DFT results

We ran MACE-MPA-0 (machine-learned potential) on B2NP (space group R3m) (remark: without LO-TO splitting) and found that its top optical phonon is 767 cm⁻¹.

When chalcopyrite LiInS2 (space group I-42d) is calculated with PET-OMat-S (machine-learned potential) (remark: without LO-TO splitting), the top optical phonon is 357 cm⁻¹. In experiments on LiInS2 (Pna21), the highest zone-centre phonon is 400 cm⁻¹ (at room temperature, by infrared reflectivity, on a single crystal).